DFT results

| compound | space group | system | lab value | method | remark | result |
|---|---|---|---|---|---|---|
| Zr4SiO10 | R-3m | on the lattice of Zr4TiO10 | - | DFT (PBEsol) | - | calculated band gap 2.49 eV |
| gamma-CuTi-type TiAg | - | biaxially strained by -0.8% in the (110) plane | unstrained TiAg (P4/mmm): volume = 17.17 Å³/atom (diffraction) | DFT (r2SCAN) | - | volume 17.0 Å³ per atom |
| trigonal MgZn$_{5}$S$_{6}$ | #156 | - | - | DFT (PBEsol) | - | volume 19.7 Å³ per atom |
| iron(II) iodide | - | atomically thin sheet, ε = +2% along the shortest lattice translation, zero transverse strain | - | DFT (PBEsol) | - | density of states within about 0.2 eV of the Fermi level 1.157 states/eV per atom; spin polarisation near the Fermi level -98.67 %; largest spin moment on one atom 3.365 μB; energy relative to the unstrained cell 2.068 meV/atom; uniaxial stress, positive in tension 0.715 N/m |
| monoclinic NaOH | P21/m | -1% biaxial strain in the (001) plane | - | DFT (PBEsol) | doubtful | hole mass (harmonic mean over directions) 1.286 m_e |
| cubic La$_{3}$Pb | #221 | - | - | PBE+D3(BJ) | - | density of states within about 0.2 eV of the Fermi level 1.327 states/eV per atom; shear modulus (Hill average) 24.58 GPa; Young's modulus (Hill average) 62.35 GPa; elastic constant C11 66.83 GPa; elastic constant C12 33.84 GPa; elastic constant C44 32.12 GPa |
| trigonal TiCu | #156 | - | TiCu (P4/nmm): formation enthalpy = -22.25 kJ/mol (calorimetry) | MACE-MPA-0 (machine-learned potential) | - | formation energy 0.09 eV per atom |
| Sc3Al2N5 | I4/mmm | +2.25% shear strain between [110] and [001] | - | DFT (PBEsol) | - | energy relative to the unstrained cell 3.061 meV/atom; shear stress 4.268 GPa |
| Al2Pb | Fm-3m | - | - | DFT-LDA | - | calculated band gap 0.00 eV |
| trigonal CuSbCl$_{2}$I$_{2}$ | #156 | under 3 GPa | - | PBE+D3(BJ) | - | volume 25.4 Å³ per atom |
| beta-silicon nitride | - | biaxially strained by -0.5% in the (0001) plane | unstrained Si3N4 (c (cubic), Fd-3m): band gap = 4.8 eV | TPSS | - | calculated smallest direct gap 4.597 eV |
| orthorhombic AgLiTa$_{2}$O$_{6}$ | #65 | - | - | SevenNet-0 (machine-learned potential) | - | formation energy -2.33 eV per atom |
| tetragonal SnZrO$_{3}$ | #99 | - | - | DFT (PBEsol) | - | calculated band gap 1.28 eV |
| Mg2V2CrO8 | Cmce | - | - | PBE+U | - | volume 11.7 Å³ per atom |
| 4H-zinc sulfide | #186 | - | volume = 19.81 Å³/atom (4-layer polytype, diffraction) | DFT (PBEsol) | - | volume 19.4 Å³ per atom |
| LiNbO3-type zinc metagermanate | #161 | biaxially strained by +1% in the (0001) plane | - | PBE+D3 | - | calculated band gap 1.09 eV |
| trigonal WSiC$_{2}$ | #156 | P3m1 site ordering, fraction of unlike pairs = 38% | - | DFT (PBE) | doubtful: it includes the strain energy of another functional's geometry | energy relative to the P63mc order -37.76 meV/atom |
| tetragonal NaSr$_{4}$Fe$_{10}$P$_{10}$ | #87 | - | - | DFT (PBE) | - | net magnetic moment 0.00 μB per atom |
| ordered W$_{0.5}$Mo$_{0.5}$S$_{2}$ | - | atomically thin sheet, constrained to the WMoSe$_{4}$ lattice | - | PBE0@PBE | - | ionization potential 6.15 eV |
| tetragonal Cd$_{3}$SnS$_{2}$Te$_{2}$ | #123 | under 0.5 GPa | - | DFT (r2SCAN) | - | volume 25.3 Å³ per atom |
| tetragonal ordered Sn$_{0.25}$Ge$_{0.125}$Si$_{0.625}$ | #111 | - | - | DFT (PBEsol) | without LO-TO splitting | highest zone-center phonon frequency 434 cm⁻¹ |
| WMoS2Te2 | P-6m2 | - | - | PBE+D3(BJ) | - | lattice constant a 3.316 Å; lattice constant c 12.87 Å; density 8.117 g/cm³; mean distance to the nearest neighbour 2.571 Å |
| double perovskite cesium sodium indium chloride | - | +1.6% equibiaxial strain in (001), other strain components zero | - | DFT (PBEsol) | - | energy relative to the unstrained cell 1.893 meV/atom; mean in-plane stress, positive in tension 0.761 GPa |
| cubic ZrZn$_{3}$ | #221 | constrained to the ZrHg$_{3}$ lattice | - | DFT (PBEsol) | - | bulk modulus 24 GPa |
| cubic Si$_{4}$Ge$_{3}$C | #215 | +3% equibiaxial strain in (001), other strain components zero | - | DFT (r2SCAN) | - | calculated band gap 0.00 eV |
| rhombohedral LaYScAlO$_{6}$ | #146 | biaxially strained by +1.6% in the (10-10) plane | - | DFT (r2SCAN) | - | energy relative to the unstrained cell 5.427 meV/atom; mean in-plane stress, positive in tension 4.744 GPa |
| TiO2 | Pnma | -1.5% biaxial strain in the (001) plane | unstrained TiO2 (P42/mnm): electronic permittivity = 6.34 (average over crystal directions); unstrained TiO2 (phase not stated): refractive index = 2.71 | DFT (PBEsol) | - | lowest optical phonon at the zone centre (negative if imaginary) 30.16 cm⁻¹; mean electronic relative permittivity 4.356; long-wavelength refractive index (mean over directions) 2.087 |
| rhombohedral PZT 50/50 | #160 | - | - | vdW-DF-C09 | - | hole mass (harmonic mean over directions) 0.646 m_e |
| monoclinic LiV$_{3}$O$_{2}$F$_{6}$ | #14 | - | - | DFT (r2SCAN) | - | largest spin moment on one atom 1.950 μB |
| orthorhombic ordered Ta$_{0.5}$Nb$_{0.5}$P | #25 | ε_[100] = -0.5%, uniaxial | - | DFT (PBEsol) | - | lattice constant a 3.269 Å; lattice constant b 3.323 Å; lattice constant c 5.699 Å; density 9.009 g/cm³; mean distance to the nearest neighbour 2.518 Å; shortest distance from P to its first shell of neighbours 2.517 Å |
| SnHfSSe$_{3}$ | - | atomically thin sheet | - | hybrid DFT (HSE06) | - | calculated smallest direct gap 1.300 eV |
| orthorhombic gallium phosphate | #20 | under uniaxial strain of +1.6% in the [010] direction, other dimensions fixed | unstrained GaPO4 (P3121): band gap = 7.1 eV | B3LYP | - | calculated smallest direct gap 6.721 eV |